Calculated properties

At the LDA level, the (110) surface of chalcopyrite MgSnAs2 (space group I-42d) (4.3 Å film) shows a theoretical direct gap Eg,dir of 1.214 eV.
At the MACE-MPA-0+D3(BJ) (machine-learned potential) level, the yttrium niobate(001) surface (space group P2/c) (film thickness 10.5 Å) (remark: doubtful: the cells may differ in a second way, such as a distortion that only some of them made, so their differences needn't come from the stated change) shows a surface formation energy of 1.1 J m-2.
According to r2SCAN, Sb at the Se position in NaKSe (space group F4̄3m) (substituted fraction x = 1/8) has a net μ_spin per cell of 1 μ_B and a maximum local spin moment of 0.456 μ_B.
According to HSE06@PBE, the SnBaS₂(010) surface (space group P2₁/c) (film thickness 6.0 Å) has a CBM depth below vacuum of 1.6 eV.
According to PET-OMat-S+D3(BJ) (machine-learned potential), BiK₆SbS₈ (space group Cm) has a max. Γ phonon freq. (computed cell) of 360.5 cm⁻¹ and an enthalpy of mixing ΔH_mix from the Cmc21 end members K₃SbS₄ and K₃BiS₄ of 0.686 meV per atom.
According to LDA, stannous tungstate (space group I4₁md) (remark: doubtful: it includes the strain energy of another functional's geometry) has an enthalpy of formation of -2.1 eV atom⁻¹. When SnWO4 (phase not stated) is measured, the formation enthalpy is -1163 kJ/mol (298 K).
According to PBEsol, the Pb₂SSe(100) surface (space group P4/nmm) (film thickness 4.3 Å) has an ionization potential (IP) of 4.8 eV.
According to PBEsol, hexagonal lithium antimonide (space group P6₃/mmc) has a harmonic mean of the directional hole effective masses of 0.436 mₑ and a max. Γ phonon freq. (computed cell) of 428.0 cm⁻¹.
According to PBEsol, the Ga₂InP₃(100) surface (space group I4̄m2) (film thickness 3.9 Å) has a surface formation energy of 0.6 J m-2.
At the r2SCAN level, the Ti₂SeS(100) surface (space group Imm2) (film thickness 8.4 Å) shows a work function of 3.8 eV.
According to LDA, a neutral vanadium-on-Te antisite defect (next to 3 Mo) in VMoTe₄ (space group P6̄m2) (vs. pure elements, 24 atoms/cell) (remark: doubtful: it includes the strain energy of another functional's geometry) has a formation enthalpy of 3.4 eV.
According to rSCAN, rock-salt CsCl (space group Fm-3m) has a theoretical energy band gap of 5.4 eV. Experimentally, CsCl (Pm-3m) has a band gap of 8.3 eV.
According to SevenNet-l3i5 (machine-learned potential), a neutral Mg-on-Zn antisite defect in ZnMgO₂ (space group R3̄m) (vs. pure elements, 64 atoms/cell) has a formation enthalpy of -2.8 eV.
At the MACE-MPA-0 (machine-learned potential) level, InTi₂N₃ (space group P3̄m1) shows an enthalpy of formation of -1.0 eV atom⁻¹.
According to PBE, the HZO(010) surface (space group P2₁/c) (film thickness 9.8 Å) has an average nearest-neighbor distance of 2.011 Å, an extent of the slab's atomic coordinates along the surface normal of 9.319 Å and a shortest nearest-neighbor distance of 1.977 Å.
At the PBEsol level, an ultrathin sheet of Bi₄TeS₅ shows an ionization potential (IP) of 6.4 eV.
According to HSE06@PBE, the NaCsCl₂(112̄0) surface (space group R3̄m) (film thickness 8.9 Å) has a theoretical energy band gap of 5.7 eV.
According to PBE, a neutral native N interstitial in willemite-II silicon nitride (supercell of 28 atoms, under nitrogen-rich conditions) (remark: doubtful: it includes the strain energy of another functional's geometry) has a formation enthalpy of 5.3 eV.
At the PET-MAD-S 1.6 (machine-learned potential) level, Cr₂CO (space group P6̄m2) shows a V/N of 8 A^3/atom.
According to PBE, Ga at the In position in InAl₃N₄ (space group P4̄3m) (substituted fraction x = 1/4) has a length of lattice vector a of 4.527 Å, a ⟨d⟩ from the doped site to its 4 NNs of 1.973 Å and a volume change per atom of -1.994 %.
At the WC level, the calcium sulphate(110) surface (space group F4̄3m) (film thickness 9.1 Å) shows an ionization potential (IP) of 6.6 eV.
According to PBEsol, a neutral V vacancy in TiVO4 (space group P-421m) (24-atom cell) (remark: doubtful) has a density of states within about 0.4 eV of the Fermi energy of 0.198 states/eV per atom.
According to r2SCAN, CsSeO4 (space group I41/amd) has a V/N of 20 A^3/atom.
At the PBE+D3 level, Cu at the Mg position in ZnCdMgO₃ (space group P3m1) (doped at 1 in 4, biaxially strained by -1% in the (0001) plane) (remark: doubtful: it includes the strain energy of another functional's geometry) shows a substitution energy E_sub of 5.1 eV.
According to PBE, the TiYSi(100) surface (space group P4/nmm) (film thickness 4.0 Å) has an average nearest-neighbor distance of 2.671 Å, an extent of the slab's atomic coordinates along the surface normal of 2.167 Å and a shortest nearest-neighbor distance of 2.604 Å.
At the PBE+D3(BJ) level, an ultrathin sheet of monoclinic indium monoselenide (2 monolayers) shows a CBM depth below vacuum of 4.0 eV. In the lab, InSe (layered, R3m) shows an electron affinity of 4.45 eV (few layers).
At the optB88-vdW level, a neutral H interstitial in R8 Si (space group R-3) (32-atom cell) (remark: doubtful) shows a net μ_spin per cell of 0.001 μ_B and a maximum local spin moment of 0.000 μ_B.
At the PBE level, the gallium(III) phosphide(110) surface (film thickness 7.8 Å) shows an average nearest-neighbor distance of 2.357 Å, an extent of the slab's atomic coordinates along the surface normal of 6.277 Å and a shortest nearest-neighbor distance of 2.344 Å.
At the r²SCAN+rVV10 level, an ultrathin sheet of 1T-SnSSe (3 monolayers) shows a cleaving energy of 0.3 J m-2.
According to LDA, the (11-20) surface of Al5P4As (space group R3m) (5.9 Å film) (remark: doubtful: it includes the strain energy of another functional's geometry) has a surface formation energy of 1.1 J m-2.
According to PBE+D3(BJ), NaLiH2 (space group P4/mmm) has a V/N of 11 A^3/atom.
At the optB86b-vdW level, ScAu2InO4 (space group P-3m1) shows a theoretical electronic gap between occupied and empty levels of 0.170 eV.